Calculated properties

When Sr2HfSnO6 (I4/m) is calculated with DFT-PBEsol, the mass density is 7.064 g/cm3, the nearest-neighbor distance averaged over all atoms is 2.165 Å, the lattice constant a is 5.699 Å, the unit-cell edge length c is 8.228 Å and the average of the 6 shortest interatomic distances from the Sn site is 2.058 Å. When BaPO<sub>3</sub> (No. 14) (-1.5% uniaxial strain along [100]) is calculated with rSCAN, the m<sub>h</sub>* (harmonic average over directions) is 3.070 m_0. When AlBN<sub>2</sub> (No. 8) (+0.5% biaxial strain in the (001) plane) is calculated with DFT-PBE, the lowest optical phonon frequency at Γ (imaginary shown as negative) is 117.8 cm⁻¹, the average high-frequency dielectric constant is 5.129 and the long-wavelength refractive index n<sub>∞</sub> averaged over polarisation directions is 2.265. When CsCuS<sub>2</sub> (No. 63) is calculated with DFT (LDA) (remark: doubtful), the m<sub>h</sub>* (harmonic average over directions) is 1.709 m_0. We ran revPBE+D3(BJ) on GeSi<sub>3</sub>C<sub>4</sub> (No. 38) and found that its calculated bandgap is 1.39 eV. When D022 VNi3 (I4/mmm) (at 16 GPa) is calculated with revTPSS, the D(E) averaged from about 0.2 eV below to about 0.2 eV above E<sub>F</sub> is 0.629 states/eV per atom and the average Fermi velocity is 2.858 10⁵ m/s. When Au<sub>3</sub>Ga<sub>3</sub>Bi<sub>2</sub> (No. 25) (on the lattice of Au3Ga3Sb2) is calculated with revTPSS, the D(E) averaged from about 0.2 eV below to about 0.2 eV above E<sub>F</sub> is 0.401 states/eV per atom. We ran DFT-r2SCAN on α-elemental tin (No. 227) (+1.6% uniaxial strain along [001]) (remark: without LO-TO splitting) and found that its highest optical phonon frequency at Γ is 187 cm⁻¹. In experiments on Sn (alpha (diamond cubic), Fd-3m), the highest zone-centre phonon is 196.7 cm⁻¹ (film, 300 K, Raman mapping). When tr6-calcium digermanide is calculated with PBE+D3(BJ), the density of states at the Fermi energy is 0.148 states/eV per atom. We ran PBE+D3(BJ) on W<sub>3</sub>MoSe<sub>8</sub> (No. 25) (+2.4% uniaxial strain along [010]) and found that its m<sub>h</sub>* (harmonic average over directions) is 0.967 m_0, its strain-induced change in total energy is 2.016 meV atom⁻¹ and its uniaxial tensile stress (negative in compression) is 1.263 GPa. When LuIn<sub>3</sub> (No. 221) (-3.6% biaxial strain in the (001) plane) is calculated with DFT-PBEsol, the mass density is 9.820 g/cm3, the nearest-neighbor distance averaged over all atoms is 3.075 Å, the shortest Lu nearest-neighbour distance is 3.075 Å, the longest Lu–X distance (X = first-shell neighbor) is 3.182 Å and the strain along the (001) plane normal is 3.006 %. When TiSiC<sub>2</sub> (No. 160) (+3.6% uniaxial strain along [0001], other dimensions held) is calculated with DFT-PBEsol, the nearest-neighbor distance averaged over all atoms is 1.953 Å, the shortest Ti nearest-neighbour distance is 2.010 Å and the longest Ti–X distance (X = first-shell neighbor) is 2.136 Å. We ran DFT-PBE on LaRu<sub>3</sub>Sn<sub>2</sub> (No. 191) and found that its D(E) averaged from about 0.2 eV below to about 0.2 eV above E<sub>F</sub> is 1.117 states/eV per atom, its degree of spin polarisation around E<sub>F</sub> is -16.07 % and its maximum local spin moment is 0.329 μ_B. We ran MACE-MPA-0+D3(BJ) (machine-learned potential) on BaSrPt2O6 (P-6m2) (at 2.5 GPa) and found that its mean atomic volume is 14.5 A^3/atom. We ran PET-OMAD-S+D3(BJ) (machine-learned potential) on In<sub>3</sub>GaTe<sub>4</sub> (No. 8) and found that its VRH shear modulus G is 15.51 GPa and its Hill Young's modulus E<sub>H</sub> is 39.82 GPa. When CuAlTe<sub>2</sub> (copper aluminium ditelluride) (No. 166) is calculated with PET-OMAD-S (machine-learned potential), the mean atomic volume is 21.7 A^3/atom. When Ag<sub>3</sub>AsSe<sub>3</sub> (No. 161) is calculated with DFT-PBE (remark: doubtful), the CBM effective mass is 0.39 m_0. We ran DFT-PBEsol on MnFePd<sub>3</sub>Ni<sub>3</sub> (No. 115) (-1% biaxial strain in the (001) plane) and found that its strain along the (001) plane normal is 1.135 %. We ran PBE+D3(BJ) on GeSiC<sub>2</sub> (No. 187) (+1.5% biaxial strain in the (0001) plane, other dimensions held) and found that its nearest-neighbor distance averaged over all atoms is 1.852 Å, its shortest Ge nearest-neighbour distance is 1.852 Å and its longest Ge–X distance (X = first-shell neighbor) is 1.852 Å. When HgIn2As2Br2 (C2) is calculated with DFT-PBE (remark: without LO-TO splitting), the highest optical phonon frequency at Γ is 233 cm⁻¹. When CuRu<sub>3</sub> (No. 166) is calculated with DFT-PBE, the mean atomic volume is 13.7 A^3/atom. When ZrTiO4 (P-4m2) is calculated with LAK (remark: doubtful: it includes the strain energy of another functional's geometry), the formation energy per atom is -3.48 eV atom⁻¹. Experimentally, ZrTiO4 (alloy, Pbcn) has a formation enthalpy of -2024 kJ/mol (298.15 K, oxide-melt solution calorimetry). We ran PET-OMat-S (machine-learned potential) on AgHgAsS<sub>3</sub> (No. 9) (+1% biaxial strain in the (001) plane) and found that its strain-induced change in total energy is 0.934 meV atom⁻¹ and its mean in-plane normal stress in the tension-positive convention is 0.625 GPa. When Sc<sub>2</sub>Ta<sub>2</sub>Al<sub>3</sub>GaSi<sub>4</sub> (No. 5) is calculated with DFT-PBE, the lattice constant a is 9.108 Å, the cell length b is 8.620 Å, the unit-cell edge length c is 5.074 Å, the mass density is 5.961 g/cm3, the nearest-neighbor distance averaged over all atoms is 2.678 Å and the angle between the a and c axes of the conventional cell is 91.32 deg.